Computed values

Within DFT (r2SCAN), Y2IrSi (No. 38) (+2% uniaxial deformation along [001], cell otherwise fixed) is found to have a lowest optical phonon at the zone centre (negative if imaginary) of 91.14 cm⁻¹.

Within PET-MAD-S 1.6 (machine-learned potential), Na2LiRhH6 (No. 164) (under biaxial strain of -0.8% in the (0001) plane) is found to have an energy relative to the unstrained cell of 0.281 meV/atom and a mean in-plane stress, positive in tension of -0.528 GPa.

Ir2PdIn2Ga (I4mm) was studied in SCAN, where its computed band gap equals 0.00 eV.

Within HSE06+D3(BJ), alpha-AuO2F6 is found to have a volume of 13.9 Å³ per atom. As measured, it has a volume of 13.06 Å³/atom (diffraction).